First-principles data

tetragonal NdDyBiO4Br in P4mm, tetragonal by DFT-r2SCAN → density 7.63 g/cm^3, E_hull (compound itself excluded from the hull) 30 meV atom⁻¹
triclinic GaGe2SbTe6 in P1, triclinic by strained cells' stresses (r2SCAN+rVV10) → longitudinal elastic constant supplied to AMSET 44 GPa
tetragonal silver magnesium tin sulfide Ag2MgSnS4 in I-42m, tetragonal by DFT-HSE06 → theoretical energy band gap 1.64 eV
monoclinic cesium tin telluride Cs2Sn2Te5 in C2/c, monoclinic by r2SCAN+rVV10 → G 4 GPa, Young's modulus (Y) 11 GPa
KIn4(PF6)4I in I4, gap: G0W0 by derived from HSE06, and from the Bethe-Salpeter equation (on r2SCAN's bands, from G0W0's gap), with any spin-orbit correction → spin-orbit-corrected transition energy of the lowest dipole-allowed exciton 5.03 eV
orthorhombic MoBO3 in Cmcm, orthorhombic by r2SCAN+U → G 56 GPa, Young's modulus (Y) 152 GPa
hexagonal vanadium beryllium silicide V2Be3Si in P6_3/mmc, hexagonal by phonons alone in r2SCAN, at 300 K → r2SCAN electron mean free path at room temperature 14.9 nm
tetragonal magnesium cadmium arsenide MgCd2As2 in I4_1/acd, tetragonal by r2SCAN+rVV10 → bulk modulus B 55 GPa
hexagonal W2Si3As3S4 in P-6, hexagonal by r2SCAN+D4 → ΔH_f -0.50 eV per atom
Na3Ba2N in P-3m1 by r2SCAN, from the optical spectrum → free-carrier plasma energy 3.45 eV
delafossite CuScO2 in R-3m by r2SCAN+U+rVV10 → mean atomic volume 12.6 Å3/atom; vs lab value: volume 12.75 Å³/atom (diffraction)
triclinic Mg2Sb3(BF4)4F9 in P1, triclinic by r2SCAN+rVV10 → ΔH_f -3.01 eV per atom
willemite-II Si3N4 by r2SCAN+rVV10 → mean atomic volume 9.5 Å3/atom; vs lab value: Si3N4 (P63/m): volume 10.39 Å³/atom (150 K, diffraction)
orthorhombic GaHf2SbO8 in Immm, orthorhombic by DFT-r2SCAN → G 106 GPa, Young's modulus (Y) 274 GPa
tetragonal Ir5Al3 intermetallic in P4/mmm, tetragonal, (110)-oriented surface by DFT-r2SCAN → work function φ 5.13 eV
monoclinic cobalt iridium selenide CoIrSe3 in P2_1/c, monoclinic by DFT-HSE06 → theoretical energy band gap 0.69 eV
tetragonal SF4 in P-42_1m, tetragonal by the Bethe-Salpeter equation for an X-ray absorption spectrum (on r2SCAN's bands) → BSE absorption cross-section at the first S K-edge peak 0.71 Mb
TaW2TcS8 in Cmcm by r2SCAN with independent particles and HSE06's gap, at long wavelengths → long-wavelength birefringence in the independent-particle approximation 0.633, static refractive index in the independent-particle approximation 3.40
Be4Ge3O10 in Pmn21 by DFT-r2SCAN → bulk modulus B 227 GPa
tetragonal lutetium copper indium telluride LuCu2InTe4 in I-4, tetragonal by DFT-r2SCAN → ΔH_f -0.56 eV per atom
cubic strontium titanium tantalum oxide Sr2TiTaO6 in Fm-3m, cubic by DFT-r2SCAN → G 108 GPa, Young's modulus (Y) 273 GPa
CaLaO(O2)F in Cm by DFT-HSE06 → theoretical energy band gap 5.59 eV
tetragonal indium gallium nitride InGa6N7 in I-4m2, tetragonal by DFT-HSE06 → magnetic moment 0.00 μB/atom
monoclinic lead tin sulfide PbSnS2 in P2_1/c, monoclinic, temperature: 600, bands: hse06, carriers: electrons, doping: 19 by phonons at Γ and the response to a field (r2SCAN+rVV10) → zero-frequency dielectric constant ε(0) given to AMSET 33.6, effective polar optical phonon energy ħω_po 28 meV